Experimentally, MoS2 (2H, P63/mmc) has a hole mass of 0.8 m_e (in the basal plane, 20 K, ARPES). We ran PBE+D3(BJ) on 3R-MoS₂ [R3m, No. 160] and found that its direction-averaged hole mass m_h (harmonic mean) is 0.683 mₑ.
We ran DFT-r2SCAN on Na₃AgC₂O₆ [P6̄m2, No. 187] (remark: doubtful) and found that its direction-averaged hole mass m_h (harmonic mean) is 1.711 mₑ.